1. WCrO6 [P6/mmm]: DFT (LDA) volumetric mass density 5.045 g/cc, average nearest-neighbour interatomic distance 1.825 Å, lattice parameter a 7.182 Å, unit cell dimension c 7.335 Å, average distance from the Cr site to its 6 nearest neighbors 1.816 Å
2. rocksalt MgS [Fm-3m], -0.5% uniaxial strain along [001]: DFT (PBEsol) (remark: without LO-TO splitting) ω_max(Γ) 256 1/cm [observed: unstrained MgS (Fm-3m): highest zone-centre phonon = 240 cm⁻¹ (infrared spectroscopy)]